Formula; Space group; System; Theory; Remark; Result; measured
tetragonal Sc₂PdZn; P4/mmm; -; HSE06; -; volume 18.4 Å³ per atom; -
tetragonal InBN₂; P4̄m2; at 1.5 GPa; HSE06@PBE; -; theoretical band gap 1.98 eV; -
tetragonal calcium fluoroberyllate; I4₁/a; -; HSE06; doubtful; hole mass (harmonic mean over directions) 5.520 m_e; -
orthorhombic Ti₂WAu; Ama2; -; r2SCAN+SOC; -; theoretical band gap 0.00 eV; -
hexagonal MgGa₂; P6/mmm; -; r2SCAN; doubtful; mean Fermi velocity 12.83 10⁵ m/s; -
rhombohedral TaIrCoAl; R3m; -; r2SCAN+rVV10; -; volume 14.2 Å³ per atom; -
tetragonal CaLa₂SnN; P4/mmm; -; r2SCAN+rVV10; -; density of states within about 0.4 eV of the Fermi level 0.449 states/eV per atom; -
hexagonal Ti₃Ni₂Au₃; P6̄2m; -; MACE-MPA-0 (machine-learned potential); -; "shear modulus (Hill average) 50.92 GPa; Young's modulus (Hill average) 136.2 GPa; elastic constant C11 241.0 GPa; elastic constant C12 113.6 GPa; elastic constant C13 107.9 GPa; elastic constant C33 155.4 GPa"; -
Hg7S2Se2Te3; R3m; -; r2SCAN+SOC; -; theoretical band gap 0.00 eV; -
monoclinic In₃AlNAs₃; Cm; -; PBEsol; -; formation energy -0.15 eV per atom; -
monoclinic Li₃ClIBr; Cc; -; PBEsol+D3; doubtful: it includes the strain energy of another functional's geometry; energy of mixing from Li3ClI2 and Li3ClBr2 in the Imm2 structure 1.586 meV/atom; -
hexagonal silicon; P6̄2m; -; PBEsol; -; volume 14.1 Å³ per atom; Si (Fd-3m): volume 20.02 Å³/atom (diffraction)
orthorhombic CaSn₂Se₃; Immm; +2.25% shear deformation between [001] and [010]; PBEsol; doubtful; static dielectric constant 95.7; -
tetragonal La₂NiInC; P4/mmm; -; r2SCAN+rVV10; -; volume 22.3 Å³ per atom; -
tetragonal Nb₃Mo₂Pd; P4/mmm; -; PBEsol; -; lowest optical phonon at the zone centre (negative if imaginary) 71.04 cm⁻¹; -
rhombohedral cesium niobate; R3m; -; r2SCAN; -; highest zone-centre vibration of the computed cell 844.2 cm⁻¹; -
trigonal ScInAl₂O₆; P3̄m1; -; HISS; -; volume 10.4 Å³ per atom; -
Zr2PtCuAl4; Amm2; -; r2SCAN+SOC; -; formation energy -0.71 eV per atom; -
tetragonal MgZn₄STe₄; I4̄; -; revTPSS; doubtful: it includes the strain energy of another functional's geometry; formation energy -0.51 eV per atom; -
Cu2SiS3; Cmc21; -; PBEsol; -; formation energy -0.50 eV per atom; -
trigonal NiPtSb₂; P3̄m1; -; HSE06; -; volume 18.7 Å³ per atom; -
monoclinic Ba₂PbGeO₆; P2₁; -; r2SCAN; -; "lowest optical phonon at the zone centre (negative if imaginary) 36.87 cm⁻¹; mean electronic relative permittivity 3.548; long-wavelength refractive index (mean over directions) 1.884"; -
InAl4P4Sb; R3m; -3% uniaxial strain along [11-20]; HSE06; -; theoretical band gap 0.51 eV; -
orthorhombic Ti₃ZnAl₂; Cmmm; -; r2SCAN+SOC; -; density of states within about 0.2 eV of the Fermi level 0.859 states/eV per atom; -
orthorhombic SrMnRhAs₂; F222; -; PBEsol; -; bulk modulus 75 GPa; -
tetragonal Rb₂CaMgBi₂; P4̄m2; -; r2SCAN+D3(BJ); -; theoretical band gap 1.07 eV; -
Heusler TiCu2In; Fm-3m; -; PBEsol+SOC; -; volume 14.6 Å³ per atom; volume 15.05 Å³/atom (diffraction)
fluorite-type nickel disilicide; -; biaxial ε_∥ = +0.75%, (110) plane; optPBE-vdW; -; lowest optical phonon at the zone centre (negative if imaginary) 274.7 cm⁻¹; -
tetragonal CaAuZn₂Sn; I4mm; -; AM05; -; formation energy -0.39 eV per atom; -
tetragonal Y₈Si₅C; I4̄; -; HSEsol; -; volume 22.6 Å³ per atom; -
orthorhombic PdP₂O₆; Pmna; -; vdW-DF2; -; volume 13.8 Å³ per atom; volume 13.41 Å³/atom (diffraction)
tetragonal gallium vanadate; I4̄; -; HSE06; -; theoretical smallest direct gap 5.335 eV; -